Computed values

Ca3PbS in Pm-3m, under 1 GPa pressure by rSCAN → atomic volume 29.6 Å³/atom
CaZrO2Se in Amm2 by GGA-PBE → atomic volume 18.8 Å³/atom
orthorhombic MnNiGe in Pnma, +1.2% axial strain in the [010] direction by PET-OMat-S (machine-learned potential) → atomic volume 13.1 Å³/atom
ordered AlAs0.75Sb0.25 in Cm by MACE-MPA-0 (machine-learned potential) → atomic volume 24.8 Å³/atom
fcc aluminum, under 6 GPa pressure by SevenNet-l3i5 (machine-learned potential) → atomic volume 15.4 Å³/atom [experimental value: Al (Fm-3m) at ambient pressure: volume 16.41 Å³/atom (diffraction)]
CdHgSSe in Pmm2 by MS2 → atomic volume 27.3 Å³/atom
GeSiN2O in Cc, +2% axial strain in the [010] direction by MACE-MPA-0+D3(BJ) (machine-learned potential) → atomic volume 13.1 Å³/atom
ordered W0.5Mo0.5N in Pmm2, -1.5% axial strain in the [100] direction by SevenNet-0 (machine-learned potential) → atomic volume 10.4 Å³/atom
Mg in Fm-3m by GGA-PBEsol → atomic volume 22.6 Å³/atom [experimental value: Mg (P63/mmc): volume 23.24 Å³/atom (diffraction)]
wurtzite gallium phosphide in P63mc by PET-OMat-S (machine-learned potential) → atomic volume 20.9 Å³/atom [experimental value: GaP (F-43m): volume 20.24 Å³/atom (diffraction)]
Au2InScF6 in Fm-3m by GGA-PBEsol → atomic volume 14.6 Å³/atom
SnPO3 in C2/m by optB88-vdW → atomic volume 16.6 Å³/atom
RhSb3 in Im-3, +2.4% biaxial strain in the (001) plane by MACE-MPA-0 (machine-learned potential) → atomic volume 26.6 Å³/atom [experimental value: unstrained RhSb3 (Im-3): volume 24.59 Å³/atom (diffraction)]
PbSiO4 in C2221 by GGA-PBE → atomic volume 18.5 Å³/atom
Cd3SeTe2 in I-4m2 by GGA-PBEsol → atomic volume 32.1 Å³/atom
ScBi2FeO6 in R3, under biaxial strain of -1% in the (0001) plane by PET-OMat-S (machine-learned potential) (remark: not the ground state) → atomic volume 13.3 Å³/atom
ordered MoS0.5Se1.5 in P3m1 by GFN1-xTB (tight binding) (remark: doubtful: it relaxed to a cell whose proportions differ from the given one's by over 8%) → atomic volume 19.6 Å³/atom
ordered Pt2Ge0.5Si0.5 in C2/m, under 3 GPa pressure by GGA-PBEsol → atomic volume 15.6 Å³/atom
Na2Bi2SO3 in Imm2, under 4 GPa pressure by MACE-MPA-0 (machine-learned potential) → atomic volume 18.7 Å³/atom
NbN in Fm-3m by GGA-PBEsol → atomic volume 10.5 Å³/atom [experimental value: volume 10.57 Å³/atom (diffraction)]
indium phosphide in P4/nmm by LDA → atomic volume 21.0 Å³/atom [experimental value: InP (F-43m): volume 25.27 Å³/atom (diffraction)]
zinc-blende gallium arsenide in F-43m, under biaxial strain of +1.5% in the (001) plane by GGA-PBEsol → atomic volume 23.0 Å³/atom [experimental value: unstrained GaAs (F-43m): volume 22.59 Å³/atom (diffraction)]
CdSSe4 in Pmn21 by PBE+D3(BJ) → atomic volume 31.0 Å³/atom
zinc aluminate spinel by GGA-PBE → atomic volume 9.8 Å³/atom [experimental value: volume 9.44 Å³/atom (diffraction)]
CsCl-type ZrCu by r²SCAN → atomic volume 17.4 Å³/atom
CaO2 in I4/mmm by optB88-vdW → atomic volume 12.4 Å³/atom
mercurous iodide in Fm-3m by r2SCAN+D3(BJ) → atomic volume 33.2 Å³/atom [experimental value: HgI (I4/mmm): volume 35.39 Å³/atom (diffraction)]
InGaAl2P4 in Pm by PET-MAD-S 1.6 (machine-learned potential) → atomic volume 21.7 Å³/atom
WTaS3Se in P3m1 by PBE+D3(BJ) → atomic volume 18.7 Å³/atom
ErGdNiSb2 in P63mc by PBE+U → atomic volume 24.3 Å³/atom
ordered Ga0.25Al0.75N in Pm by SevenNet-0 (machine-learned potential) → atomic volume 10.9 Å³/atom
1T-platinum diselenide, under 0.5 GPa pressure by PBE+D3(BJ) → atomic volume 19.6 Å³/atom [experimental value: PtSe2 (P-3m1) at ambient pressure: volume 20.18 Å³/atom (diffraction)]